Crystal, Space group, Case, experiment, Method, Remark, Volume [Å³ per atom]
BaAg2IrF8, No. 10, "(100) biaxial strain, ε = +1.5%", -, DFT-PBEsol, -, 15.6
VWNi8, No. 47, -, -, SevenNet-l3i5 (machine-learned potential), -, 11.4
K3SeF, No. 221, -, -, DFT-r2SCAN, -, 26.5
Ag2Sn, No. 63, -, -, DFT-r2SCAN, -, 19.8
TaNbSSe3, P-3m1, at 8 GPa, -, HSE06+D3(BJ), -, 18.1
Pb3SnSeTe2S, No. 5, -, -, DFT-PBEsol, -, 29.9
ZrSn3O8, Cm, -, -, DFT-PBEsol, -, 14.3
Rb2CdSnTe4, No. 121, -, -, PET-OMAD-S+D3(BJ) (machine-learned potential), -, 32.2
FeTi2Si2, No. 71, -, -, DFT-PBEsol, -, 13.5
Ti2Si, No. 140, -, -, DFT-r2SCAN, -, 15.5
Fe2P-type palladium silicide, -, "(11-20) biaxial strain, ε = -1%", unstrained Pd2Si (P-62m): volume = 13.94 Å³/atom (diffraction), DFT-PBEsol, -, 13.8
V2AlC MAX phase, P63/mmc, -0.8% biaxial strain in the (11-20) plane, -, vdW-DF2, -, 12.4
NaLaIn2Cl6, No. 146, -, -, B3PW91, -, 33.4
wurtzite zinc polonide, -, "(0001) biaxial strain, ε = +1%", unstrained ZnPo (F-43m): volume = 31.39 Å³/atom (diffraction), DFT-HSE06, -, 32.5
Zr4VCrN6, No. 12, -, -, DFT-r2SCAN, -, 11.3
Hf2Si6C7Ge, No. 160, -, -, PET-OMAD-S (machine-learned potential), -, 12.7
Cu2HfP2, No. 164, -, -, optB88-vdW, -, 15.5
MoRh3Al2, No. 123, -1.5% uniaxial deformation along [001], -, MACE-MPA-0 (machine-learned potential), -, 13.8
CFN, No. 107, at 4 GPa, -, r2SCAN+D3(BJ), -, 12.8
MnNi7, No. 225, -, -, MACE-MPA-0 (machine-learned potential), -, 11.2
HfLi4Zn, F-43m, -, -, PET-OMat-S (machine-learned potential), -, 16.1
Nb2Sn3S2Se8, No. 156, -, -, rev-vdW-DF2, -, 23.9
UAl3, Pm-3m, +1.5% uniaxial strain along [001], unstrained UAl3 (Pm-3m): volume = 19.23 Å³/atom (diffraction), DFT-HSE06, not the ground state, 20.1
Ga7P2Bi4Sb, No. 160, -, -, PET-OMAD-S (machine-learned potential), -, 27.6